Calculated properties

MoCo2B4 in Immm; DFT-PBE; calculated Eg: 0.00 eV
tetragonal Cr2O4Zn in I41/amd, neutral O vacancy, supercell size: 28 atoms; DFT-r2SCAN; mean radial shift ⟨Δr⟩ of the defect's first neighbours (negative if inward): -0.104 Å; largest displacement magnitude among host-lattice atoms: 0.318 Å
willemite-II N4Si3, neutral N vacancy, supercell size: 28 atoms; DFT-PBE; mean radial shift ⟨Δr⟩ of the defect's first neighbours (negative if inward): -0.052 Å; largest displacement magnitude among host-lattice atoms: 0.079 Å
trigonal S2Se2TaW in P3m1, P replacing S (next to 3 W), doped with 25% phosphorus; r²SCAN+D3(BJ); N(E) within ~0.4 eV of EF: 0.231 states/eV per atom
RbSrCO3F in P-6m2, (11-20) surface, 13.2 Å film; DFT-HSE06; calculated smallest direct gap: 5.131 eV
tetragonal NbP in I41md, neutral Nb self-interstitial, 36-atom cell, P-rich growth conditions; DFT-PBEsol (remark: doubtful: it includes the strain energy of another functional's geometry); E_f: 7.84 eV
trigonal ordered NbS1.5Se0.5 in P3m1, Br replacing Se, 1 in every 4 substituted; PBE+D3(BJ); N(E) within ~0.4 eV of EF: 0.597 states/eV per atom
orthorhombic IrPtSi2 in Pmn21; PET-OMAD-S (machine-learned potential); V/N: 14.4 Å³ per atom
rhombohedral ordered In0.5Ga0.5N in R3m, neutral N vacancy (next to 3 Ga and 1 In), supercell size: 28 atoms; DFT-PBEsol; calculated largest energy gap near the Fermi level: 1.419 eV; calculated energy gap between occupied and unoccupied states: 0.000 eV [experimental value: In0.5Ga0.5N (alloy, wurtzite, P63mc): band gap 1.75 eV (film, 295 K, optical absorption)]
trigonal ordered Mg0.5Zn0.5O in P3m1, neutral O vacancy (site 5 of 6), 48-atom supercell, referenced to the pure elements; DFT (LDA) (remark: doubtful: it includes the strain energy of another functional's geometry); E_f: 4.58 eV
monoclinic Al6Cu in C2/m, neutral Cu-on-Al antisite (site 3 of 3), supercell size: 35 atoms; DFT-PBEsol; mean radial shift ⟨Δr⟩ of the defect's first neighbours (negative if inward): -0.043 Å; largest displacement magnitude among host-lattice atoms: 0.154 Å
rhombohedral ordered Mg0.5Zn0.5Se (11-20) in R3m, 4.1 Å slab; PBEsol+D3; electron affinity: 3.13 eV
rhombohedral ClHLi2 (11-20) in R-3m, 11.6 Å slab; PET-MAD-S 1.6 (machine-learned potential); surface energy γ: 0.31 J/m²
BiSScTe2, Zn replacing Sc in a sheet, doped with 25% zinc; LAK (remark: doubtful: the moment doesn't fit the electron count, so bands are partly filled on this k-mesh); net spin magnetic moment per cell: 0.556 Bohr magnetons; highest spin magnetic moment among all atomic sites: 0.087 Bohr magnetons
orthorhombic CoF4Mn (1 0 0) in Cmmm, 6.7 Å slab; DFT-PBEsol (remark: not the ground state); surface energy γ: 0.45 J/m²
trigonal Mo2NbS8Zr in P3m1, In replacing Mo (site 2 of 2), 1 in every 6 substituted; PBE+D3(BJ); N(E) within ~0.4 eV of EF: 0.406 states/eV per atom
rhombohedral N2Zr3 (0001) in R-3c, 10.5 Å slab; DFT (LDA); electron work function: 4.80 eV
SnCuO2 in P4mm, sheet, 3 layers; r²SCAN+D3(BJ) (remark: doubtful); electron work function: 5.41 eV
cubic IrSn2 (1 1 1) in Fm-3m, 14.7 Å slab; DFT-r2SCAN; electron work function: 4.46 eV
rhombohedral ordered AlP0.2As0.6Sb0.2 (11-20) in R3m, 6.1 Å slab; PBE+D3(BJ); electron affinity: 4.96 eV
rhombohedral HNi2 (11-20) in R-3m, 6.4 Å slab; DFT-PBE; slab thickness between the outermost nuclei: 5.088 Å; minimum atomic pair distance r_min: 1.731 Å
L21 Co2FeSi (1 1 0), 4.0 Å slab; DFT-PBE; N(E) within ~0.2 eV of EF: 0.825 states/eV per atom; spin polarization ratio near the Fermi energy: -33.13 %; highest spin magnetic moment among all atomic sites: 2.915 Bohr magnetons
ScGa3O6 in R3; DFT-r2SCAN; E_form: -2.51 eV/atom
RuAl2, (10-10) film, about 15 Å thick ({211} on the underlying cubic axes); DFT-r2SCAN; calculated Eg: 0.00 eV